First-principles data

formula	symmetry	system	theory	remark	result	expt.
4Hb-tantalum(IV) sulfide	-	vanadium substituting for tantalum (site 1 of 2), substituted fraction x = 1/12	r²SCAN+D3(BJ)	doubtful: the cells may be in different spin or electronic states, so their differences needn't come from the stated change	density of states within about 0.4 eV of the Fermi level 0.420 states/eV per atom; spin polarisation near the Fermi level -9.38 %; net spin moment of the cell 5.743 μB	-
Mg2Pd3Sb	P-3m1	neutral magnesium-on-antimony antisite, 36-atom supercell	vdW-DF2	-	density of states within about 0.4 eV of the Fermi level 0.346 states/eV per atom	-
HfWTi2O8	Cmmm	neutral vacancy on the oxygen sublattice (next to 2 Ti and 1 W), 24-atom supercell	PBEsol	-	density of states within about 0.4 eV of the Fermi level 0.444 states/eV per atom	-
Rh4ScSn7	Immm	pair in the close arrangement	r2SCAN	-	density of states within about 0.4 eV of the Fermi level 0.390 states/eV per atom; interaction energy of the pair (negative for attraction) 0.084 eV	-
Hf2TaNb3N6	P3m1	Ti substituting for Hf (site 1 of 2), 1 in 8	BEEF-vdW	-	density of states within about 0.4 eV of the Fermi level 0.278 states/eV per atom	-
Au3Zn13	Amm2	neutral vacancy on the zinc sublattice (site 1 of 7), 32-atom supercell	HSE06	-	density of states within about 0.4 eV of the Fermi level 0.240 states/eV per atom	-
In3BiTe2	I4/mmm	Fe substituting for In (next to 4 Bi and 2 Te), 1 in 15	r2SCAN	-	density of states within about 0.4 eV of the Fermi level 0.407 states/eV per atom; spin polarisation near the Fermi level -14.60 %; net spin moment of the cell 3.131 μB; largest spin moment on one atom 3.195 μB	-
NbSi4C5	R3m	-	HSE06	-	density of states within about 0.4 eV of the Fermi level 0.175 states/eV per atom	-
ScPtNiSn	F-43m	neutral vacancy on the tin sublattice, 32-atom supercell	r²SCAN+rVV10	-	density of states within about 0.4 eV of the Fermi level 0.559 states/eV per atom	-
Nb2MoSe2Te4	P3m1	antimony substituting for tellurium (site 3 of 4), substituted fraction x = 1/16	rVV10	doubtful: the cells may differ in a second way, such as a distortion that only some of them made, so their differences needn't come from the stated change	density of states within about 0.4 eV of the Fermi level 0.658 states/eV per atom	-
Ba2FeWO6 double perovskite	Fm-3m	-	PBEsol	-	density of states within about 0.4 eV of the Fermi level 0.257 states/eV per atom; spin polarisation near the Fermi level -99.67 %; largest spin moment on one atom 3.583 μB	Ba2FeWO6 (I4/m): ordered moment 3.49 μB (for Fe, 10 K, neutron powder diffraction)
YCu3Ga2	P63/mmc	neutral Cu vacancy (7-fold site), 36-atom cell	PBEsol	-	density of states within about 0.4 eV of the Fermi level 0.456 states/eV per atom	-